Simulation summary

| crystal | symmetry | system | functional | theoretical band gap [eV] | experiment |
|---|---|---|---|---|---|
| ZrTiO4 | Pmc21, orthorhombic | - | WC | 2.8 | ZrTiO4 (alloy, Pbcn): band gap = 3.65 eV (diffuse reflectance at room temperature) |
| Mg3Zn5S7Se | P3m1 | +2% biaxial strain in the (11-20) plane, other dimensions held | PBE+D4 | 1.5 | - |
| GeSi3O8 | P3, trigonal | at 1.5 gigapascals | PBE | 4.9 | - |
| chalcopyrite MgSiN2 | I-42d, tetragonal | - | HSE06@PBE | 4.8 | MgSiN2 (wurtzite-type superstructure, orthorhombic, Pna21): band gap = 5.6 eV (powder, X-ray absorption and emission spectroscopy) |
| alpha-PtO2 | P-3m1, trigonal | - | r2SCAN | 1.6 | PtO2 (P-3m1): band gap = 1.8 eV (nanostructure, quoted from Jin et al.) |
| ScGe2TaO6 | Amm2 | - | PBEsol | 2.8 | - |
| ZnTe | - | - | GW (G0W0@LDA) | 2.1 | band gap = 2.26 eV |
| TiNbN2 | P4/mmm | +1.6% biaxial strain in the (110) plane | r2SCAN | 0.0 | - |